Simulation summary

| formula | symmetry | case | theory | remark | result | expt. |
|---|---|---|---|---|---|---|
| Br1 Cl3 Ga1 Na1 | Cm | uniaxially strained by -3.6% along [010] | PBE0 | - | theoretical direct gap E_g,dir 6.048 eV | - |
| C4 Cr4 Y1 | I4/m | - | SevenNet-0 (machine-learned potential) | - | compression modulus 166 GPa | - |
| Ba2 Cu1 In1 O3 S1 | P4/nmm | under +1.5% shear between [110] and [001] | DFT-PBEsol | - | threshold energy for strong absorption (10 per micrometer) 2.548 eV; optical reflectivity at a wavelength of 589 nm 21.32 %; refractive index n (λ = 589 nm) 2.696; k (589 nm) 0.213; refractive index n (λ = 193 nm) 2.624; k (193 nm) 1.695 | - |
| Co6SiGe3 | Cm | - | PET-OMAD-S (machine-learned potential) | - | mean atomic volume 12 A^3/atom | - |
| Co1 Mn2 Si1 | F-43m | - | vdW-DF2 | doubtful | D(E) averaged from about 0.2 eV below to about 0.2 eV above E_F 0.728 states/eV per atom; average Fermi velocity 1.532 10⁵ m/s; spin polarisation in the vicinity of the Fermi level 97.33 %; largest local spin magnetic moment μ_spin 3.002 Bohr magnetons | - |
| Hg2 O8 Pd2 Pt1 | C2/m | - | MACE-MPA-0 (machine-learned potential) | - | lowest ω_opt(Γ) (< 0 if imaginary) 60.03 1/cm | - |
| 1T-VTe2 | P-3m1 | +1.5% biaxial strain in the (0001) plane | rev-vdW-DF2 | - | unit-cell parameter a 3.671 Å; lattice constant c 6.436 Å; ρ 6.768 g/cm^3; average nearest-neighbour interatomic distance 2.703 Å; shortest Te nearest-neighbour distance 2.703 Å; distance from tellurium to the furthest atom in its first coordination sphere 2.703 Å | unstrained VTe2 (CdI2 type, P-3m1): a = 3.689, c = 6.405 Å |
| Ge1 Mn4 Si3 Sr2 | Amm2 | - | DFT-r2SCAN | doubtful: the cells may be in different spin or electronic states, so their differences needn't come from the stated change | mean atomic volume 20 A^3/atom | - |
| C | C2/m | +0.5% uniaxial strain along [100] | DFT-r2SCAN | - | unit-cell parameter a 7.080 Å; lattice parameter b 2.514 Å; lattice constant c 4.282 Å; ρ 3.258 g/cm^3; average nearest-neighbour interatomic distance 1.525 Å; shortest C nearest-neighbour distance 1.519 Å | unstrained C (phase not stated): density = 2.25 g/cm³ (black form) |
| Ga1 Hf1 Sb2 Zr5 | Amm2 | -3% biaxial strain parallel to (001), zero out-of-plane strain | DFT-PBEsol | - | D(E) averaged from about 0.2 eV below to about 0.2 eV above E_F 0.318 states/eV per atom; strain-induced change in total energy 36.03 meV atom⁻¹; mean in-plane stress σ_∥ (positive = tensile) -9.722 GPa | - |
| Ga4 Pd2 Sc1 | R-3m | - | DFT-HSE06 | - | E_f -0.7 eV atom⁻¹ | - |
| Hf1 N4 Nb1 V2 | P4/mmm | - | DFT-r2SCAN | - | D(E) averaged from about 0.2 eV below to about 0.2 eV above E_F 0.463 states/eV per atom; spin polarisation in the vicinity of the Fermi level 36.51 %; largest local spin magnetic moment μ_spin 1.862 Bohr magnetons | - |
| LaGa2 | P6/mmm | - | PET-MAD-S 1.6 (machine-learned potential) | without LO-TO splitting | highest Γ-point phonon frequency 218 1/cm | - |
| Fe5Ga2Si | I4/mmm | +1.5% biaxial strain in the (001) plane, other dimensions held | DFT-r2SCAN | - | D(E) averaged from about 0.2 eV below to about 0.2 eV above E_F 0.938 states/eV per atom; spin polarisation in the vicinity of the Fermi level -53.64 %; largest local spin magnetic moment μ_spin 2.602 Bohr magnetons | - |
| Pd2In3 | P-3m1 | +1.2% biaxial strain in the (0001) plane | DFT-PBEsol | doubtful | strain-induced change in total energy 3.230 meV atom⁻¹ | - |
| Mn2 Nb1 Te6 | C2/m | -1.6% equibiaxial strain in (010) | r2SCAN+rVV10 | - | D(E) averaged from about 0.2 eV below to about 0.2 eV above E_F 0.567 states/eV per atom; spin polarisation in the vicinity of the Fermi level 5.49 %; largest local spin magnetic moment μ_spin 3.288 Bohr magnetons | - |
| Mn6Fe3Co2Ni | Cm | +1.5% biaxial strain in the (001) plane | DFT-HSE06 | - | mean atomic volume 10 A^3/atom | - |
| Fe1 N1 | I4/mmm | - | DFT-PBEsol | - | compression modulus 250 GPa | Fe1 N1 (P63/mmc): bulk modulus = 185 GPa (single crystal, single-crystal synchrotron XRD in a diamond anvil cell) |
| C6 Cl2 N2 S4 | P2_1/c | -1.2% equibiaxial strain in (001) | HSE06+D3 | - | theoretical E_g 1.5 eV | - |
| Cd1 S2 Se2 Sn3 | R-3m | - | DFT-r2SCAN | doubtful: the gap is so narrow that the bands may be inverted | direction-averaged hole mass m_h (harmonic mean) 0.377 m_0 | - |
| Cl5 Cs2 In1 | P4/mmm | - | DFT (LDA) | - | conduction-band effective mass 1.05 m_0 | - |
| Ga1 In1 P1 Sb1 | P-4m2 | - | PBE0 | - | mean atomic volume 27 A^3/atom | - |
| Fe2 In1 U1 | Fm-3m | - | DFT-PBEsol | doubtful | lowest ω_opt(Γ) (< 0 if imaginary) -38.89 1/cm | - |
| ScGa3Al2N6 | C222 | - | DFT-PBEsol | - | theoretical E_g 2.9 eV | - |